Computed values

1. GeSn3O8 (space group No. 160): PBEsol ρ_calc 2.894 g/cc, average nearest-neighbor distance 1.832 Å, lattice parameter a 6.072 Å, lattice parameter c 30.01 Å, mean Sn-site bond distance (CN = 4) 1.909 Å
2. cubic germanium(II) sulfide (space group No. 225): revPBE (remark: doubtful: it includes the strain energy of another functional's geometry) formation enthalpy -0.21 eV per atom; vs experiment: GeS (orthorhombic, Pnma): formation enthalpy -69 kJ/mol
3. InGa3PAs3 (space group No. 6), [010] axis strained uniaxially by -0.75%: MACE-MPA-0+D3(BJ) (machine-learned potential) energy difference ΔE with respect to the unstrained lattice 0.350 meV per atom, uniaxial normal stress (compression negative) -0.637 GPa
4. TiTaO4 (space group No. 166): CHGNet 0.3.0 (machine-learned potential) incompressibility 254 GPa
5. NiCu (space group C2/m), +2.4% uniaxial strain along [010], other dimensions held: EAM (force field) energy difference ΔE with respect to the unstrained lattice 4.616 meV per atom, uniaxial normal stress (compression negative) 5.074 GPa
6. NiAs-type MoN (space group P63/mmc), +2.25% biaxial strain in the (10-10) plane: PBE DOS near EF (about ±0.2 eV) 0.526 states/eV per atom, average vF 6.385 10⁵ m/s, energy difference ΔE with respect to the unstrained lattice 21.97 meV per atom, average of the two in-plane principal stresses (tension taken as positive) 15.33 GPa
7. Si6C5Ge (space group No. 8), applied [100]–[010] shear of +1.5%: PBE DOS near EF (about ±0.4 eV) 0.086 states/eV per atom, energy difference ΔE with respect to the unstrained lattice 0.857 meV per atom, shear stress σs 1.483 GPa
8. BaNiS2 (space group P4/nmm), +1% uniaxial strain along [110]: PBEsol volume 20.7 Å³/atom; vs experiment: unstrained BaNiS2 (P4/nmm): volume 21.82 Å³/atom (diffraction)
9. Sc2HfO5 (space group No. 36): MACE-MPA-0 (machine-learned potential) volume 13.7 Å³/atom
10. K2AuAlI6 (space group No. 123), at 6 GPa: PBE lattice parameter a 5.460 Å, lattice parameter c 11.05 Å, ρ_calc 5.360 g/cc, average nearest-neighbor distance 2.912 Å, shortest bond length from Al to its first coordination sphere 2.626 Å, longest Al bond length in the first coordination shell 2.730 Å
11. zinc metavanadate (space group No. 5), at 20 GPa: HSE06+D3(BJ) computed bandgap 3.37 eV; vs experiment: ZnV2O6 (C2): optical gap 2.09 eV (from a Tauc plot for an indirect gap, at an unstated temperature, by diffuse reflectance, on a powder)
12. zinc-blende SiGe: CHGNet 0.3.0 (machine-learned potential) (remark: without LO-TO splitting) ω_max(Γ) 238 cm⁻¹; vs experiment: Si0.5Ge0.5 (diamond-type random alloy, Fd-3m): highest zone-centre phonon 490 cm⁻¹ (film, 300 K, Raman scattering)
13. YNi2Si2 (space group I4/mmm), -2% uniaxial strain along [001]: PBEsol DOS near EF (about ±0.2 eV) 0.574 states/eV per atom, energy difference ΔE with respect to the unstrained lattice 2.851 meV per atom, uniaxial normal stress (compression negative) -3.481 GPa
14. SiSn (space group No. 6): PET-OMAD-S (machine-learned potential) volume 26.7 Å³/atom
15. In6AsSb5 (space group No. 156): PBEsol+D3(BJ) volume 33.0 Å³/atom
16. GeIn3SbS7 (space group P3m1), on the lattice of GeBi3SbS7: HSE03 computed bandgap 0.90 eV
17. trigonal elemental selenium (space group No. 152): MACE-MPA-0+D3(BJ) (machine-learned potential) min. optical phonon freq. at Γ (imag. as negative) 84.14 cm⁻¹
18. AgCuAs2S2 (space group Pmc21), -0.8% uniaxial strain along [100]: PBEsol DOS near EF (about ±0.4 eV) 0.106 states/eV per atom, energy difference ΔE with respect to the unstrained lattice 0.225 meV per atom, uniaxial normal stress (compression negative) -0.416 GPa
19. AuIn4 (space group No. 68), (001) plane strained biaxially by +1.5%: MACE-MPA-0 (machine-learned potential) energy difference ΔE with respect to the unstrained lattice 1.589 meV per atom, average of the two in-plane principal stresses (tension taken as positive) 0.654 GPa
20. Li2SrGeS4 (space group I-42m), +1.6% biaxial strain in the (001) plane: PET-MAD-S 1.6 (machine-learned potential) volume 21.4 Å³/atom; vs experiment: unstrained Li2SrGeS4 (I-42m): volume 20.73 Å³/atom (293 K, diffraction)
21. TaTi3 (space group No. 225): PBE formation enthalpy 0.10 eV per atom
22. zirconium(IV) bromide (space group No. 13), (001) plane strained biaxially by +1.5%: r²SCAN+D3(BJ) longest Br bond length in the first coordination shell 2.830 Å, out-of-plane strain ε⊥ for the (001) orientation -0.658 %
23. C (space group Fd-3m), at 1.5 GPa: BLYP volume 6.0 Å³/atom; vs experiment: C (Fd-3m) at ambient pressure: volume 5.67 Å³/atom (323 K, diffraction)
24. CsCl-type NbRu: SevenNet-0 (machine-learned potential) volume 16.2 Å³/atom; vs experiment: volume 16.14 Å³/atom (diffraction)